With HSE06 hybrid DFT, we obtain for the (100) monoclinic Pb3S2Se surface (space group P21/m) (film 14.6 angstroms in thickness) a calculated electronic band gap of 1.2 eV.
Calculations on the (100) tetragonal GaAuMg2Sr surface (space group I4mm) (film 8.9 angstroms in thickness) with DFT (PBEsol) yield a calculated electronic band gap of 0.0 eV.
Calculations on the (11-20) rhombohedral Nb2TaTiC3 surface (space group R3m) (film 6.2 angstroms in thickness) with HSE03 yield a calculated electronic band gap of 0.0 eV.
With HSE06 hybrid DFT, we obtain for tetragonal RhRuTaGe (space group I-4m2) a calculated electronic band gap of 0.0 eV.
Calculations on a nanosheet of monoclinic Mo4WS10 (space group Cm) (2 layers thick) with HSE12 yield a calculated electronic band gap of 1.9 eV. As measured, Mo0.8W0.2S2 (alloy) has an optical gap of 1.82 eV (band-gap emission energy, mechanically exfoliated monolayer, photoluminescence).
Calculations on the (100) orthorhombic ZnCa3 surface (space group Pnma) (film 11.8 angstroms in thickness) with HSE06 hybrid DFT yield a calculated electronic band gap of 0.0 eV.
Calculations on the (100) orthorhombic HfSr2S4 surface (space group Pbam) (film 7.3 angstroms in thickness) with HSE06 hybrid DFT yield a calculated electronic band gap of 2.2 eV.
With r2SCAN meta-GGA, we obtain for the (100) orthorhombic Ga2In3As3Sb2 surface (space group Imm2) (film 4.3 angstroms in thickness) a calculated electronic band gap of 0.9 eV.
Calculations on monoclinic VOBr2I (space group C2/m) with HSE06+D3(BJ) yield a calculated electronic band gap of 1.1 eV.
Calculations on the (100) orthorhombic GaInBSb3 surface (space group Imm2) (film 4.1 angstroms in thickness) with sX-LDA yield a calculated electronic band gap of 0.6 eV.
Calculations on the (11-20) trigonal Zn2SrP2 surface (space group P-3m1) (film 6.1 angstroms in thickness) with HLE16 yield a calculated electronic band gap of 1.9 eV. As measured, bulk Zn2SrP2 (P-3m1) has a band gap of 1.7 eV (powder, diffuse reflectance).
With HISS+SOC, we obtain for a nanosheet of monoclinic ZrHf3Se6Te2 (space group Cm) (1-layer) a calculated electronic band gap of 0.7 eV.
Calculations on Sc5Fe (space group P-1) with HSE06 hybrid DFT yield a calculated electronic band gap of 0.0 eV.
Calculations on ZrCoHg (space group P-62m) with HSE06 hybrid DFT yield a calculated electronic band gap of 0.0 eV.
With DFT (PBEsol), we obtain for tetragonal Sc2MgSe4 (space group P-42m) a calculated electronic band gap of 2.1 eV. Experimentally, Sc2MgSe4 (Fd-3m) has an optical gap of 2.3 eV (a weak edge, below a stronger one near 2.8 eV, at 295 K, from a Tauc plot of absorption, on a powder).
Calculations on the (110) surface of Sr3Cu4Al2 (space group C2/m) (12.0 Å film) with HSE06 hybrid DFT yield a calculated electronic band gap of 0.0 eV.
With HSE06 hybrid DFT, we obtain for the (100) tetragonal AgRhMg6 surface (space group I4/mmm) (film 9.1 angstroms in thickness) a calculated electronic band gap of 0.0 eV.
Calculations on the (110) tetragonal Ir4RuY5 surface (space group P4/mmm) (film 4.8 angstroms in thickness) with HSE06 hybrid DFT yield a calculated electronic band gap of 0.0 eV.
With WC, we obtain for monoclinic Ag3ScP2O8 (space group C2/m) a calculated electronic band gap of 1.6 eV.
With rMS-RPBEl, we obtain for CsRbV2N4 (space group F-43m) a calculated electronic band gap of 0.7 eV.
With HSE06 hybrid DFT, we obtain for a film with its surfaces parallel to the (100) planes of PdMnYSi2 (~8 Å thick, outermost Mn replaced by Re) a calculated electronic band gap of 0.0 eV.
Calculations on the (100) orthorhombic Ni3V surface (space group Pmmn) (film 8.1 angstroms in thickness) with HSE12 yield a calculated electronic band gap of 0.0 eV.
Calculations on the (110) CsCl-type FeSi surface (film 13.5 angstroms in thickness) with HISS yield a calculated electronic band gap of 0.0 eV. In experiments on bulk FeSi (cubic, P213), the band gap is 0.06 eV (approximate, below 100 K; gap closes at higher temperature).
Calculations on the (10-10) hexagonal Al3CuY3Si2 surface (space group P-62m) (film 17.8 angstroms in thickness) with HSE06 hybrid DFT yield a calculated electronic band gap of 0.0 eV.
Calculations on BiInTeS2 (space group Pm) with SCAN+rVV10 yield a calculated electronic band gap of 0.7 eV.
Calculations on tetragonal Ni2NpGe2 (space group I4/mmm) with HSE06 hybrid DFT (remark: not the ground state) yield a calculated electronic band gap of 0.0 eV.
With HISS, we obtain for the (001) monoclinic BiCa2F surface (space group P21/c) (film 10.3 angstroms in thickness) a calculated electronic band gap of 2.3 eV.
Calculations on the (001) tetragonal Pd2Ti surface (space group I4/mmm) (film 8.6 angstroms in thickness) with HSE06 hybrid DFT yield a calculated electronic band gap of 0.0 eV.
Calculations on monoclinic Bi2Se3 (space group C2/m) with HSE12 yield a calculated electronic band gap of 1.1 eV. Measurements on Bi2Se3 (quintuple-layer structure, R-3m) find a band gap of 0.3 eV (ARPES).
With DFT (PBEsol), we obtain for GaBSi4P2 (space group I-4) a calculated electronic band gap of 0.2 eV.
Calculations on orthorhombic Zn3Ca2 (space group Immm) with r2SCAN meta-GGA yield a calculated electronic band gap of 0.0 eV.
Calculations on orthorhombic PbCa2 (space group Pnma) with vdW-DF2 yield a calculated electronic band gap of 0.0 eV. Experimentally, PbCa2 (Pnma) has a band gap of 0.46 eV (temperature dependence of resistivity).